| Compound | Symmetry | Case | experimental value | Theory | Result |
|---|---|---|---|---|---|
| ZnB2CrO6 | R-3 | neutral O interstitial, 40-atom cell | - | PBEsol | density of states within about 0.4 eV of the Fermi level 0.310 states/eV per atom; spin polarisation near the Fermi level 99.78 %; net spin moment of the cell 8 μB; largest spin moment on one atom 1.885 μB |
| orthorhombic VMo | Pmmn, #59 | - | - | PBEsol | density of states within about 0.4 eV of the Fermi level 0.845 states/eV per atom; shear modulus (Hill average) 82.71 GPa; Young's modulus (Hill average) 222.6 GPa; Poisson's ratio (Hill average) 0.345 |
| tetragonal La2AuCu2 | P4/mbm, #127 | - | - | PBEsol | density of states within about 0.4 eV of the Fermi level 0.775 states/eV per atom |
| rhombohedral SnSi3C | R3m, #160 | neutral missing Si atom (v_{Si}) (site 1 of 6), calculated in a cell of 40 atoms | - | r2SCAN+SOC | density of states within about 0.4 eV of the Fermi level 0.154 states/eV per atom |
| cubic Rh7Sn | Fm-3m, #225 | Pb substitutional on Sn (Pb_{Sn}), sublattice concentration 1/4 | - | PBEsol | density of states within about 0.4 eV of the Fermi level 1.105 states/eV per atom |
| Ti2Ni2Sn | P42/mnm | - | - | HSE06 | density of states within about 0.4 eV of the Fermi level 0.346 states/eV per atom |
| ScPd14Au | P4/mmm | - | - | BEEF-vdW | density of states within about 0.4 eV of the Fermi level 1.359 states/eV per atom |
| cubic Ta2Co6B | Fm-3m, #225 | - | - | PBEsol | density of states within about 0.4 eV of the Fermi level 0.581 states/eV per atom; spin polarisation near the Fermi level -13.56 %; largest spin moment on one atom 0.156 μB |
| monoclinic TaMo3Ge7Si | Pm, #6 | neutral antisite Mo on the Ge sublattice (Mo_{Ge}) (next to 4 Ge, 3 Mo and 1 Ta), calculated in a cell of 24 atoms | - | PBEsol | density of states within about 0.4 eV of the Fermi level 0.292 states/eV per atom |
| tetragonal Fe12Ga2SiGe | I4/mmm, #139 | - | - | PBEsol | density of states within about 0.4 eV of the Fermi level 0.939 states/eV per atom; spin polarisation near the Fermi level -10.66 %; largest spin moment on one atom 2.484 μB; orbital moment of the most magnetic element 0.042 μB; energy of mixing from Fe6GaSi and Fe6GaGe in the P4/mmm structure -0.321 meV/atom |
| hexagonal HfCu2Al | P63/mmc, #194 | - | - | r2SCAN | density of states within about 0.4 eV of the Fermi level 0.334 states/eV per atom |
| Cr3Si-type Nb3Si | - | Mn substitutional on Nb (Mn_{Nb}), sublattice concentration 1/24 | - | LDA | density of states within about 0.4 eV of the Fermi level 1.045 states/eV per atom |
| hexagonal HfTi6SiC4 | P-6m2, #187 | neutral missing C atom (v_{C}) (site 2 of 2), calculated in a cell of 48 atoms | - | HSE06 | density of states within about 0.4 eV of the Fermi level 0.363 states/eV per atom |
| orthorhombic CaNiGa4 | Pmma, #51 | Pt substitutional on Ni (Pt_{Ni}), sublattice concentration 1/4 | - | r2SCAN+SOC | density of states within about 0.4 eV of the Fermi level 0.285 states/eV per atom |
| hexagonal InSnSb | P63mc, #186 | Mg substitutional on In (Mg_{In}), 12.5% Mg substitution | - | r2SCAN-L | density of states within about 0.4 eV of the Fermi level 0.358 states/eV per atom |
| tetragonal LaNb2Al4 | I4/mmm, #139 | neutral missing La atom (v_{La}), calculated in a cell of 28 atoms | - | r2SCAN+SOC | density of states within about 0.4 eV of the Fermi level 0.655 states/eV per atom |
| tetragonal LaRuIrP2 | P4/nmm, #129 | - | - | PBEsol | density of states within about 0.4 eV of the Fermi level 0.386 states/eV per atom |
| Ca3Cu8Ga3 | P-1 | neutral Ga-on-Cu antisite (next to 3 Ca, 3 Cu and 4 Ga), 28-atom cell | - | r2SCAN | density of states within about 0.4 eV of the Fermi level 0.388 states/eV per atom |
| CaYPd5Si2 | P4/mmm | Sc substituting for Y, 1 in 4 | - | r2SCAN | density of states within about 0.4 eV of the Fermi level 0.445 states/eV per atom |
| rhombohedral Ti7TaC4 | R3m, #160 | neutral N interstitial defect (N_{i}), calculated in a cell of 24 atoms | - | TM | density of states within about 0.4 eV of the Fermi level 0.492 states/eV per atom |
| rhombohedral Ti7NbN8 | R-3m, #166 | - | - | r2SCAN | density of states within about 0.4 eV of the Fermi level 0.414 states/eV per atom |
| cubic HfZrW4 | F-43m, #216 | - | - | r2SCAN+D3(BJ) | density of states within about 0.4 eV of the Fermi level 0.420 states/eV per atom |
| hexagonal Ti3Rh2In3 | P-62m, #189 | - | - | r2SCAN | density of states within about 0.4 eV of the Fermi level 0.583 states/eV per atom |
| tetragonal MgLa2Si2 | P4/mbm, #127 | neutral missing La atom (v_{La}), calculated in a cell of 30 atoms | - | r2SCAN | density of states within about 0.4 eV of the Fermi level 0.489 states/eV per atom |
| rhombohedral NbCo3NiAg | R3m, #160 | - | - | PBEsol | density of states within about 0.4 eV of the Fermi level 1.115 states/eV per atom; spin polarisation near the Fermi level -39.86 %; largest spin moment on one atom 0.841 μB; magnetocrystalline anisotropy (positive for an easy axis) -0.041 meV/atom; magnetocrystalline anisotropy per volume (positive for an easy axis) -0.539 MJ/m³; orbital moment of the most magnetic element 0.045 μB |
| tetragonal LaFeSi3 | I4mm, #107 | - | - | HISS | density of states within about 0.4 eV of the Fermi level 0.315 states/eV per atom |
| orthorhombic CrRhNi2 | F222, #22 | neutral missing Ni atom (v_{Ni}) (site 1 of 2), calculated in a cell of 32 atoms | - | PBEsol | density of states within about 0.4 eV of the Fermi level 1.220 states/eV per atom; spin polarisation near the Fermi level 1.61 %; net spin moment of the cell 0.228 μB; largest spin moment on one atom 1.473 μB |
| fluorite-type platinum dialuminide | - | - | - | HSE06 | density of states within about 0.4 eV of the Fermi level 0.339 states/eV per atom |
| tetragonal ZrWCoSi2 | I-4m2, #119 | neutral missing Si atom (v_{Si}), calculated in a cell of 25 atoms | - | HSEsol | density of states within about 0.4 eV of the Fermi level 0.436 states/eV per atom; spin polarisation near the Fermi level -7.55 %; net spin moment of the cell 9.033 μB; largest spin moment on one atom 1.727 μB |
| tetragonal dicobalt boride | I4/mcm, #140 | - | ordered moment = 0.8 μB (tetragonal CuAl2-type, for Co) | r2SCAN | density of states within about 0.4 eV of the Fermi level 0.645 states/eV per atom; spin polarisation near the Fermi level -60.44 %; largest spin moment on one atom 1.443 μB |
| La4Ag3Sn | I4/mmm | In substituting for Sn, 1 in 4 | - | PBEsol | density of states within about 0.4 eV of the Fermi level 1.047 states/eV per atom |
| monoclinic Sb8Se3 | C2/m, #12 | neutral missing Sb atom (v_{Sb}) (site 3 of 4), calculated in a cell of 44 atoms | - | r2SCAN+rVV10 | density of states within about 0.4 eV of the Fermi level 0.220 states/eV per atom |